formula & symmetry & case & method & remark & result & experiment \\
\hline
Ag$_{2}$AlGaS$_{4}$ & I-4, no. 82 & - & PET-OMAD-S (machine-learned potential) & without LO-TO splitting & highest optical phonon frequency at Γ 420 1/cm & - \\
Nb4Ru & Fmmm & - & r²SCAN & - & density ρ 9.178 g cm⁻³; avg. NN distance r$_{NN}$ 2.727 Å; lattice parameter a 3.281 Å; lattice parameter b 4.674 Å; lattice parameter c 22.31 Å; average Ru-site bond length (12 nearest neighbors) 2.876 Å & - \\
MgRhZn & I4mm, no. 107 & - & DFT-LDA & - & calculated band gap 0.00 eV & - \\
hexagonal FeGe & - & - & HSE & without LO-TO splitting & highest optical phonon frequency at Γ 305 1/cm & FeGe (cubic B20, P213): highest zone-centre phonon 290 cm⁻¹ (single crystal, far-infrared reflectivity) \\
ZrWSe4 & P2/m & on the lattice of ZrTiSe4 & vdW-DF3-opt2 & - & density of states N(E) averaged over approximately E$_{F}$ ± 0.2 eV 0.644 states/eV per atom & - \\
CY$_{2}$ electride & - & under +3% shear between [11-20] and [1-100] & HISS & without LO-TO splitting & highest optical phonon frequency at Γ 419 1/cm & - \\
Al2Te5 & I4/m & on the lattice of In2Te5 & HSE & - & calculated band gap 1.92 eV & - \\
BaO$_{6}$Ta$_{2}$ & Pbam, no. 55 & - & GGA-PBEsol & - & frequency of the lowest Γ-point optical mode (negative values denote imaginary frequencies) 51.45 1/cm; direction-averaged optical dielectric constant 4.955; n$_{avg}$ (long-wavelength limit, mean over directions) 2.226 & - \\
AuK$_{2}$NaO & P4/mmm, no. 123 & - & r²SCAN & - & volume 25.3 Å^3/atom & - \\
GaLaNY$_{2}$ & P4/mmm, no. 123 & - & GGA-PBEsol & - & E$_{form}$ -0.97 eV atom⁻¹ & - \\
La2CuSi & Fm-3m & - & MACE-MPA-0 (machine-learned potential) & - & volume 25.0 Å^3/atom & - \\
ordered Si$_{0.4}$Ge$_{0.6}$ & R-3m, no. 166 & - & GGA-PBEsol & without LO-TO splitting & highest optical phonon frequency at Γ 482 1/cm & - \\
Li$_{2}$SScSe$_{3}$Y & Pm, no. 6 & - & EV93 & doubtful & effective mass of electrons 0.60 mₑ & - \\
ordered Sn$_{0.5}$Ge$_{0.125}$Si$_{0.375}$ & R3m, no. 160 & - & HISS & - & frequency of the lowest Γ-point optical mode (negative values denote imaginary frequencies) 34.30 1/cm & - \\
Y4Si3Ge & Cm & - & HSE & - & calculated band gap 0.00 eV & - \\
AlN$_{3}$PSb$_{3}$ & P3m1, no. 156 & - & DFT-LDA & doubtful: it relaxed to a cell whose proportions differ from the given one's by over 8% & volume 17.7 Å^3/atom & - \\
CdZnSn2O6 & R3 & - & HSE & - & calculated lowest direct bandgap 3.145 eV & - \\
AgAuSn$_{8}$ & C222, no. 21 & (100)-plane biaxial strain: +2% & r²SCAN & - & average of the two in-plane principal stresses (tension taken as positive) 1.681 GPa & - \\
Se$_{2}$Zr & R-3m, no. 166 & - & BEEF-vdW & - & calculated lowest direct bandgap 1.126 eV & Se2Zr (P-3m1): smallest direct gap 1.61 eV \\
AuCrO$_{2}$ & P6$_{3}$/mmc, no. 194 & - & HISS & not the ground state; without LO-TO splitting & highest optical phonon frequency at Γ 740 1/cm & - \\
Fe$_{2}$GeSiY & I4mm, no. 107 & (001)-plane biaxial strain: +1.5% & GGA-PBEsol & - & total magnetic moment per atom 0.00 Bohr magnetons per atom & - \\
Ti2Cu2C & R-3m & - & BLYP & doubtful: it includes the strain energy of another functional's geometry & E$_{form}$ -0.38 eV atom⁻¹ & - \\
Bi$_{3}$Rh$_{4}$SbZr$_{4}$ & P-43m, no. 215 & - & r²SCAN & doubtful & direction-averaged optical dielectric constant 16.68; n$_{avg}$ (long-wavelength limit, mean over directions) 4.084 & - \\
BrFOSn$_{2}$ & Cmme, no. 67 & under +5.4% shear between [010] and [001] & r²SCAN & - & E(ε) − E(0) -0.404 meV per atom; τ 0.607 GPa & - \\